Simulation summary

Q: What does r²SCAN give for Cs2SnBr4I2(100) (I4/mmm) (film thickness 4.0 Å)?
A: The calculated bandgap is 1.91 eV.
Experiment gives Cs2SnBr4I2 (alloy, Fm-3m) an optical gap of 1.63 eV (film, UV-vis-NIR absorption edge).